crystal & space group & system & method & remark & result & measured \\
\hline
Ga2SeTe & P-3m1 & two-dimensional crystal, 2 layers thick & optB86b-vdW & - & electron affinity 4.5 eV & - \\
MgHgZn4O6 & Cm & - & PBEsol & - & energy of mixing from MgZn2O3 and HgZn2O3 in the Cm structure 3.855 meV/atom & - \\
Sb2Se3 & Pnma & sheet, 2 layers & LDA & - & ionization energy 5.2 eV & Sb2Se3 (orthorhombic, Pbnm setting, Pnma): ionisation energy = 5.13 eV ((100) face, XPS valence band edge and secondary electron cut-off) \\
Ge2MgO4Sn & Amm2 & - & PBE0 & doubtful: it includes the strain energy of another functional's geometry & energy of mixing from MgSn3O4 and MgGe3O4 in the Amm2 structure 20.20 meV/atom & - \\
1T-Se2Sn & - & - & r²SCAN & - & mean electron effective mass 0.27 m_e & electron mass = 0.4 m_e (trigonal) \\
WMoVS6 & Cm & sheet, 1 layer & r²SCAN+D3(BJ) & - & cleavage energy 0.5 J/m2 & - \\
(110)-oriented HfSiTe4 surface & Cmc21 & 7.6 Å thick film & LAK & - & electron affinity 4.2 eV & - \\
LiCo3Fe3SiGe3 & R3m & - & PET-OMat-S (machine-learned potential) & - & elastic constant C44 55.87 GPa; highest zone-centre vibration of the computed cell 494.1 cm⁻¹; energy of mixing from LiCo3Fe3Ge4 and LiCo3Fe3Si4 in the R3m structure -3.39 meV/atom; Poisson's ratio (Hill average) 0.284; longitudinal speed of sound in a polycrystal 5.815 km/s; transverse speed of sound in a polycrystal 3.192 km/s & - \\
BrCu2I & P-4m2 & - & GFN1-xTB (tight binding) & - & energy of mixing from CuI and CuBr in the F-43m structure 4.561 meV/atom & - \\
Ga5BP6 & P3m1 & neutral B-on-Ga antisite (site 2 of 5), 36-atom cell & HSE06@PBE & - & calculated widest gap near the Fermi level 1.361 eV; calculated gap between filled and empty levels 1.361 eV & - \\
Hf2S3Se5Zr2 & P3m1 & - & PBE+D3(BJ) & - & lattice constant a 3.684 Å; lattice constant c 23.78 Å & - \\
In6SSe5 & Cm & - & PBE+D3(BJ) & - & formation energy -0.5 eV/atom & - \\
CoIr3W2 & R-3m & - & PET-OMat-S (machine-learned potential) & not the ground state & bulk modulus 294 GPa & - \\
HfN2Zr & I41/amd & - & PBE & - & formation energy -1.7 eV/atom & - \\
MoSe4Ta & P-6m2 & neutral Ta vacancy, 24-atom simulation cell, with respect to the elemental phases & r²SCAN & doubtful: it includes the strain energy of another functional's geometry & formation energy 4.0 eV & - \\
Si & Ia-3 & - & PBE & - & lattice constant a 6.657 Å; density 2.529 g/cm³; mean distance to the nearest neighbour 2.339 Å; mean distance from Si to its 4 nearest neighbours 2.381 Å & a = 6.62 Å (Si (III), bcc, metastable at atmospheric pressure, recovered after decompression), density = 2.559 g/cm³ (Si-III (gamma), cubic, metastable, after pressure release) \\
(100)-oriented S2TaTi surface & Imm2 & 9.8 Å thick film & PBE & - & calculated band gap 0.0 eV & - \\
IrSi2Ti & Pmc21 & - & PBEsol & - & formation energy -0.6 eV/atom & - \\
(100)-oriented orthorhombic PdSi surface & - & 8.4 Å thick film & PBEsol & doubtful: it includes the strain energy of another functional's geometry & surface energy 1.9 J/m2 & - \\
LiAgBa2F6 & Fm-3m & - & SevenNet-l3i5 (machine-learned potential) & - & volume 16 Å³/atom & - \\
NiTeSe & P3m1 & Cl substituting for Te, 1 in 9 & PBEsol & - & density of states within about 0.4 eV of the Fermi level 0.501 states/eV per atom & - \\
Mo3S4Te2 & Cm & two-dimensional crystal, 1 monolayer & PBE+D3(BJ) & doubtful & ionization energy 4.8 eV & - \\
eta-AuSn4 & Ccce & - & RPBE & - & density of states within about 0.2 eV of the Fermi level 0.439 states/eV per atom & - \\
Ga3N4Y & P-43m & neutral Ga-on-Y antisite, 32-atom simulation cell, with respect to the elemental phases & PET-OMAD-S (machine-learned potential) & - & formation energy 1.0 eV & - \\